Lattice constant a: theory against experiment

elpasolite Cs2NaScCl6. In the lab it is 10.488 Å (elpasolite (cubic K2NaAlF6 type), powder X-ray diffraction) and 10.488 Å (X-ray powder diffraction). Calculations give 10.6 Å with HSE06 hybrid DFT.

ZrRhGa (P-62m). Experiment gives 7.214 Å (X-ray diffraction). Calculations give 7.255 Å with r2SCAN meta-GGA.

Ti2Te2P (R-3m). Experiment gives 3.639 Å (3R-Ta2CS2 type, hexagonal setting, powder X-ray diffraction). Calculations give 3.627 Å with r²SCAN+D3(BJ) and 3.594 Å with PBE+D3(BJ).

RbMo3Se3 (P63/m). Measurements give 9.264 Å (Tl2Mo6Se6 type, single crystal, X-ray diffraction), 9.257 Å (hexagonal quasi-1D chain structure, X-ray diffraction) and 9.26 Å. Calculations give 9.424 Å with r2SCAN meta-GGA.

9R-ZnS. Experiment gives 3.82 Å (9R, hexagonal axes). Calculations give 3.843 Å with DFT (PBE), 3.786 Å with DFT (PBEsol), 3.741 Å with DFT-LDA, 3.835 Å with HSE06 hybrid DFT and 3.808 Å with r2SCAN meta-GGA.

T′-Nd2CuO4 (I4/mmm). Measurements give 3.945 Å (diffraction), 3.942 Å (tetragonal) and 3.94 Å (tetragonal). Calculations give 3.947 Å with r2SCAN meta-GGA, 3.95 Å with PBE0, 3.921 Å with DFT (PBEsol), 3.882 Å with DFT-LDA and 3.95 Å with DFT (PBE).

Dy4NiCd (F-43m). Measurements give 13.432 Å (Guinier powder X-ray diffraction). Calculations give 13.46 Å with DFT (PBE).

tungstenite (WS2) (P63/mmc). Measurements give 3.145 Å (molybdenite), 3.16 Å (2H), 3.155 Å (hexagonal) and 3.154 Å (2H). Calculations give 3.214 Å with rVV10, 3.17 Å with rev-vdW-DF2, 3.17 Å with r²SCAN+rVV10, 3.169 Å with r²SCAN+D3(BJ) and 3.144 Å with HSE06+D3.